Compound, Symmetry, System, Theory, Remark, Result, observed
Ag2NiPd9, P4/mmm, "(001) biaxial strain, ε∥ = -3%, ε⊥ = 0", PBEsol+SOC, -, computed energy gap 0.00 eV, -
Hf2Nb2CN, P3m1, -, vdW-DF-C09, -, electronic density of states near the Fermi level (within about 0.2 eV) 0.659 states/eV per atom, -
AlZnCo2Cu2Ti2, P-4m2, -, DFT (r2SCAN), -, compression modulus 171 GPa, -
GdBaS2, R-3m, -, DFT (LDA), -, net spin moment 1.70 μB/atom, -
Hf5C4O, R-3m, -, SevenNet-l3i5 (machine-learned potential), -, isotropic shear modulus μ (Hill approximation) 108.2 GPa; E_Hill 277.7 GPa; C11 385.7 GPa; C12 143.9 GPa; C13 128.4 GPa; C33 357.0 GPa, -
Ni7Co, Fm-3m, "(001) biaxial strain, ε∥ = -1.5%, ε⊥ = 0", MVS, -, electronic density of states near the Fermi level (within about 0.2 eV) 1.351 states/eV per atom; spin polarization near EF -83.86 %; largest single-site spin moment (m_max) 1.917 μB, -
SnAgAu2, P4/mmm, -, TM, -, ΔEf -0.11 eV/atom, -
ordered NbV3Si0.5Ge1.5, C2, -, MACE-MPA-0 (machine-learned potential), without LO-TO splitting, highest optical phonon frequency at Γ 338 cm^-1, -
TaNb3As2Bi2, Cm, -, DFT (r2SCAN), -, computed energy gap 0.00 eV, -
Cu2ZnSnS4 (CZTS), P-42c, -, hybrid DFT (HSE06), -, computed energy gap 1.34 eV, -
bcc Fe, Im-3m, -0.8% uniaxial strain along [111], EAM (force field), -, cell volume per atom 11.6 A^3/atom, "unstrained Fe (Im-3m): volume 11.77 Å³/atom (300 K, diffraction)"
Sc4Sb2BiP, P-3m1, -, DFT (r2SCAN), -, cell volume per atom 24.2 A^3/atom, -
cubic Laves phase Pt2Pu, -, -, HSE12, -, net spin moment 1.73 μB/atom, -
Sb3Te4, P63/m, -, DFT-PBEsol, -, cell volume per atom 31.6 A^3/atom, -
NaF5, I41/amd, -, PBE0-1/3, -, computed energy gap 3.77 eV, -
Cd3BeS4, P-43m, -, vdW-DF2, -, cell volume per atom 24.1 A^3/atom, -